DFT results

## CuHg₂AlSe₄ (I4̄)
r2SCAN+rVV10 results
theoretical energy gap: 0.15 eV

## KLa₂NbO₆ (P2₁/c)
DFT-HSE06 results
theoretical energy gap: 5.25 eV

## Mg3HgSe4 (P-43m)
DD-RSH-CAM with spin-orbit coupling results
theoretical energy gap: 2.90 eV

## Li2BeSiS4 (Pc)
DFT-r2SCAN results
theoretical energy gap: 4.12 eV

## CaGe(PO₄)₂ (C2/c)
DFT-HSE06 results
theoretical energy gap: 6.44 eV

## K₂BeSe₂ (Ibam)
DD-r2SCANH with spin-orbit coupling results
theoretical energy gap: 4.74 eV

## CaBiSe2Br (C2/m)
DFT-HSE06 results
theoretical energy gap: 2.26 eV

## Ce₃CoC₄ (P1̄)
DFT-r2SCAN results
theoretical energy gap: 0.00 eV

## Y₂Sc₂Ga₂O (I4/mmm)
DFT-HSE06 results
theoretical energy gap: 0.00 eV

## Sr₃Ge₂O₇ (P2₁/c)
r2SCANh results
theoretical energy gap: 5.04 eV

## Ca2BiF (Cmcm)
DFT-HSE06 results
theoretical energy gap: 0.99 eV

## Sc₂Si₂O₇ (P2₁/c)
DFT-HSE06 results
theoretical energy gap: 6.68 eV

## Li₃Ir (Pnma)
DFT-r2SCAN results
theoretical energy gap: 0.00 eV

## Cu₂SiTe₃ (Cc)
DFT-HSE06 results
theoretical energy gap: 1.02 eV

## Mg₁₄ZnVO₁₆ (P4/mmm)
r2SCAN+U results
theoretical energy gap: 2.16 eV

## HfGeSe₃ (Pnma)
DFT-HSE06 results
theoretical energy gap: 1.31 eV

## anticotunnite Rb₂S
DFT-HSE06 results
theoretical energy gap: 3.11 eV

## CaMgO₂ (Pmmn)
DD-r2SCANH results
theoretical energy gap: 7.60 eV

## chalcopyrite LiInTe₂ (I4̄2d)
DFT-HSE06 results
theoretical energy gap: 2.29 eV
observed: band gap = 1.5 eV (tetragonal, direct)

## GaAl₃Sb₄ (P4̄3m)
DFT-HSE06 results
theoretical energy gap: 1.12 eV

## Sr₂SnSe₂S₂ (Ama2)
TASK results
theoretical energy gap: 3.30 eV

## Cu₂Cd₃(AsO₄)₄ (P1)
r2SCAN+U results
theoretical energy gap: 0.94 eV

## Ag₂W₂O₇ (P1̄)
DFT-HSE06 results
theoretical energy gap: 2.78 eV

## Al₂Si₄O₁₀(O₂) (P1̄)
DFT-HSE06 results
theoretical energy gap: 5.71 eV

## Sr₂ZnMoO₆ (I4/m)
evGW0 results
theoretical energy gap: 4.29 eV
observed: band gap = 2.7 eV (powder, diffuse reflectance)

## K₄ZnBi₂ (C222₁)
DFT-HSE06 results
theoretical energy gap: 0.91 eV

## Cu₂In₂SeS₃ (C2)
DFT-HSE06 results
theoretical energy gap: 1.18 eV
observed: CuInS1.5Se0.5 (alloy, I-42d): band gap = 1.3 eV (film, spray pyrolysis)

## KNaGdTaO₅ (P4/nmm)
DFT-HSE06 results
theoretical energy gap: 4.86 eV

## Sb₂TeSe₂ (R3̄m)
HSE06+D3 results
theoretical energy gap: 0.43 eV

## elpasolite Rb₂NaAlF₆ (Fm3̄m)
DD-RSH-CAM with spin-orbit coupling results
theoretical energy gap: 13.90 eV

## CdNpO4 (C2/m)
DFT-HSE06 results
theoretical energy gap: 2.46 eV

## Y₃Mg₂CrS₈ (R3̄m)
DFT-HSE06 results
theoretical energy gap: 2.30 eV